rhombohedral K2TlAsF6 (space group R3, rhombohedral) by MS-PBEl -> average volume per atom 20.4 Å³/atom
rhombohedral CaTiO3 (space group R-3, rhombohedral) by DFT (PBEsol) -> E_f -3.23 eV/atom; vs experiment: CaTiO3 (Pnma): formation enthalpy -1660.6 kJ/mol (298 K)
tetragonal BaMoO4, uniaxial ε_[100] = +2.4%, ε⊥ = 0 by DD-r²SCANH -> computed bandgap 7.04 eV; vs experiment: unstrained BaMoO4 (scheelite, I41/a): optical gap 4.5 eV (powder, ball-milled 5 h at 500 rpm, crystallite size 24 nm, UV-Vis absorption)
orthorhombic BaS3 (space group Aea2, orthorhombic) by DD-PBE0+SOC -> computed smallest direct gap 2.649 eV; vs experiment: BaS3 (P-421m): optical gap 2.6 eV (give or take 0.1, at room temperature, from a Tauc plot of transmittance, on a polycrystalline film)
rhombohedral NaS (space group R3m, rhombohedral), lattice fixed to that of NaSe by evGW0@r²SCAN -> computed smallest direct gap 3.555 eV
monoclinic GaNbO4 (space group C2/m, monoclinic) by HSE06 hybrid DFT (remark: without LO-TO splitting) -> highest-frequency Γ mode without LO–TO splitting 938 cm^-1
tetragonal K2MnCl4Br2 (space group I4/mmm, tetragonal) by MACE-MPA-0 (machine-learned potential) (remark: without LO-TO splitting) -> highest-frequency Γ mode without LO–TO splitting 324 cm^-1
hexagonal Lu2Cl3I3 (space group P-6, hexagonal) by HSE06 hybrid DFT -> computed smallest direct gap 3.021 eV
rhombohedral Ti2AlC (space group R-3m, rhombohedral) by OFR2 -> average volume per atom 13.8 Å³/atom
monoclinic YNbSe4 (space group C2/c, monoclinic), biaxially strained by +1% in the (010) plane by DFT (PBEsol) -> average volume per atom 24.1 Å³/atom
Ba3O2Se (space group P-3m1) by TASK -> conduction-band effective mass 0.49 m0
orthorhombic Ti2W2Co2CuPt (space group Fmmm, orthorhombic) by r²SCAN+rVV10 -> average volume per atom 13.5 Å³/atom
ScPdAgZn (space group F-43m) by DFT (PBEsol) -> computed bandgap 0.00 eV
orthorhombic B2NP (space group Pmc21, orthorhombic) by GFN1-xTB (tight binding) (remark: without LO-TO splitting) -> highest-frequency Γ mode without LO–TO splitting 922 cm^-1
trigonal Sc2YAl3N6 (space group P3m1, trigonal) by DFT (PBEsol) -> polycrystalline shear modulus in the Voigt-Reuss-Hill approximation 143.0 GPa, Young's modulus E in the Hill approximation 352.1 GPa, elastic stiffness c11 419.1 GPa, elastic stiffness c12 131.5 GPa, elastic stiffness c13 93.64 GPa
rhombohedral BeCd2ZnTe4 (space group R3m, rhombohedral), +3% biaxial strain in (0001), no Poisson relaxation by DFT (PBEsol) (remark: without LO-TO splitting) -> highest-frequency Γ mode without LO–TO splitting 448 cm^-1
monoclinic Ba4SbICl4 (space group Cm, monoclinic), +1% uniaxial strain parallel to [010] by r2SCAN meta-GGA -> average volume per atom 39.1 Å³/atom
hexagonal Zr4GeC2S (space group P-6m2, hexagonal) by PET-OMat-S (machine-learned potential) -> compression modulus 146 GPa
trigonal In2Al4N5P (space group P3m1, trigonal) by HSE06 hybrid DFT -> E_f -0.69 eV/atom
tetragonal Hf2Mn (space group I4/mmm, tetragonal) by AM05 -> frequency of the lowest Γ-point optical mode (negative values denote imaginary frequencies) 83.70 cm^-1
orthorhombic MgNaN (space group Ama2, orthorhombic) by DFT (PBEsol) -> density of electronic states g(E) within roughly 0.2 eV on either side of the Fermi level 0.256 states/eV per atom
tetragonal CsRbMg2P2 (space group P4mm, tetragonal) by DFT-LDA -> average volume per atom 26.3 Å³/atom
rhombohedral Sc3In3GaN7 (space group R3m, rhombohedral), biaxially strained by +0.5% in the (0001) plane by DFT (PBEsol) -> strain energy 0.798 meV atom⁻¹, avg. in-plane stress (+ = tension) 2.205 GPa
tetragonal ZnAt2 (space group I-42d, tetragonal) by DSH -> computed bandgap 3.47 eV
tetragonal Ru2Al3 (space group I4/mmm, tetragonal), +3.38% [100]/[001] shear strain by r²SCAN+rVV10 -> density of electronic states g(E) within roughly 0.2 eV on either side of the Fermi level 0.249 states/eV per atom
tetragonal RbNa2SbO4 (space group I-42m, tetragonal), +3% biaxial strain in (001), no Poisson relaxation by r²SCAN+D3(BJ) -> strain energy 11.13 meV atom⁻¹, avg. in-plane stress (+ = tension) 3.297 GPa
trigonal Cs6OTeS (space group P3m1, trigonal) by DFT-LDA (remark: doubtful: it includes the strain energy of another functional's geometry) -> ΔE_mix vs. P-3m1 Cs6OTe2 and P-3m1 Cs6OS2 13.03 meV atom⁻¹
cubic Fr2LuAgBr6 (space group Fm-3m, cubic), -0.75% uniaxial strain parallel to [110] by HSE06 hybrid DFT -> computed smallest direct gap 4.627 eV
tetragonal NiSi (space group P4/nmm, tetragonal) by DFT (PBEsol) -> computed bandgap 0.00 eV; vs experiment: NiSi (Pnma): band gap 0 eV (metallic, no gap)
BaAl2Te4 (space group Cccm) by PET-OMAD-S (machine-learned potential) -> average volume per atom 34.3 Å³/atom; vs experiment: BaAl2Te4 (P4/nbm): volume 34.77 Å³/atom (diffraction)
trigonal Zr2SnPtTe8 (space group P3m1, trigonal) by r²SCAN+D3(BJ) -> frequency of the lowest Γ-point optical mode (negative values denote imaginary frequencies) 15.19 cm^-1
triclinic Mn3V2O8 (space group P-1, triclinic) by PBEsol+SOC -> net magnetic moment μ 1.15 μB per atom